First-principles data

compound & symmetry & case & functional & remark & result & observed \\
\hline
TiVHg & I4mm & - & GGA-PBEsol & doubtful: the cells may be in different spin or electronic states, so their differences needn't come from the stated change & electronic DOS in a window of about ±0.2 eV centered on the Fermi energy 1.117 states/eV per atom; mean Fermi velocity ⟨v$_{F}$⟩ 2.464 10⁵ m/s & - \\
SiGe & No. 164 & - & PET-MAD-S 1.6 (machine-learned potential) & without LO-TO splitting & highest phonon wavenumber at q = 0 (without LO–TO splitting) 485 cm^-1 & Si0.5Ge0.5 (diamond-type random alloy, Fd-3m): highest zone-centre phonon = 490 cm⁻¹ (film, 300 K, Raman scattering) \\
MgSnO3 & R32 & +2.4% uniaxial strain along [11-20], other dimensions held & rigid-ion Morse (force field) & - & strain energy E$_{s}$ 5.169 meV per atom; uniaxial stress (+ tensile, − compressive) 5.942 GPa & - \\
YInN2 & P3m1 & - & HSE & - & theoretical E$_{g}$ 1.62 eV & - \\